Formula  Space group  Functional  Remark  Volume [Å³/atom]  observed
PbSnPd4YMg  No. 12  GGA-PBEsol  -  18.1  -
Pd3Pt4Ru  No. 139  r²SCAN  -  14.9  -
Hf4FeZn  P4/mmm  HSE  doubtful: a missing or small moment may come from starting with too little spin, or none  18.8  -
BiPb2Pd10Sb  No. 139  GGA-PBEsol  -  17.7  -
Ca2IrRhO6  C2/m  MACE-MPA-0 (machine-learned potential)  -  11.6  -
PdY5Te4  No. 87  GGA-PBEsol  -  27.4  -
CuLi3Cl4  No. 160  GGA-PBEsol  -  19.6  -
Mg4Ge2SnSiN8  C2  GGA-PBEsol  doubtful: it relaxed to a cell whose proportions differ from the given one's by over 8%  12.0  -
Y2Te3  No. 70  GGA-PBEsol  -  33.4  -
TaB2  No. 141  r²SCAN+rVV10  -  9.1  TaB2 (P6/mmm): volume 8.90 Å³/atom (diffraction)
CaSr6Ba2  No. 12  GGA-PBEsol  -  52.2  -
Mo2Sb3  No. 12  r²SCAN  -  21.3  -
Hf3GeO8  No. 3  GGA-PBEsol  -  11.2  -
Sc2S  P4/nmm  GGA-PBEsol  -  20.0  -
Cd3Hg2STe4  R3m  HSE  -  33.3  -
Sn4Pd7NiHf4  No. 215  r²SCAN  -  17.3  -
AlTi4CNO  No. 44  r²SCAN  -  11.6  -
GaAg2SrSi  No. 107  PET-OMat-S (machine-learned potential)  -  21.5  -
Zn10AuPd3Mg2  No. 8  PET-MAD-S 1.6 (machine-learned potential)  -  15.3  -
Ga3Pt2FeU3  No. 174  GGA-PBEsol  doubtful  17.6  -
ordered Ba0.5Sr1.5GeAs2  No. 4  GGA-PBEsol  -  27.8  -
rock-salt AlN  -  SevenNet-0 (machine-learned potential)  -  8.4  AlN (P63mc): volume 10.43 Å³/atom (diffraction)
Mn2CaBaO5  No. 123  PET-OMat-S (machine-learned potential)  not the ground state  13.2  -
Cu4AgPt3  No. 25  optPBE-vdW  -  14.4  -